Calculated properties

DFT-r2SCAN gives InAlAsP [#156] an average volume per atom of 24.2 Å³ per atom. DFT-PBE gives a neutral vacancy on the antimony sublattice in InAlPSb [#25] (pure-element reservoirs, 32-atom supercell) an E_f of 1.93 eV. HSE06@PBE predicts that the (11-20) surface of NaBiSSe [R3m] (8.2 Å film) has a conduction band minimum below the vacuum level of 2.91 eV. MS2 gives the (10-10) surface of Hf2TiCN2 [P-3m1] (8.3 Å film) a work function Φ of 3.75 eV. CHGNet 0.3.0+D3(BJ) (machine-learned potential) gives BiTaO₄(110) surface [#141] (5.3 Å thin film) an E_surf of 0.72 J/m2. DFT (LDA) predicts that Mo3S4Se2 [Cm] has a directionally averaged hole effective mass (harmonic mean) of 0.732 mₑ. revTPSS gives RbReN2F2 [C2/c] (remark: doubtful) a conduction-band effective mass of 0.43 mₑ. DFT-PBEsol predicts that the (100) surface of TiSiO4 [Cmmm] (12.5 Å film) has an E_vac − E_VBM of 7.59 eV. DFT-PBEsol gives the (110) surface of W [Im-3m] (8.9 Å film) a density of states N(E) averaged over approximately EF ± 0.2 eV of 0.704 states/eV per atom. rev-vdW-DF2 gives Ge2SiC [P-4m2] a density of states N(E) averaged over approximately EF ± 0.4 eV of 0.083 states/eV per atom. DFT-r2SCAN gives a sheet of GaSe [C2/m] (3 layers) an E_vac − E_VBM of 5.22 eV. In the lab, GaSe (P-6m2) shows an ionisation energy of 5.4 eV (ultraviolet photoemission in ultrahigh vacuum). DFT-PBEsol predicts that CGeSi₆(112̄0) surface [#156] (5.5 Å thin film) has a density of states N(E) averaged over approximately EF ± 0.2 eV of 0.279 states/eV per atom.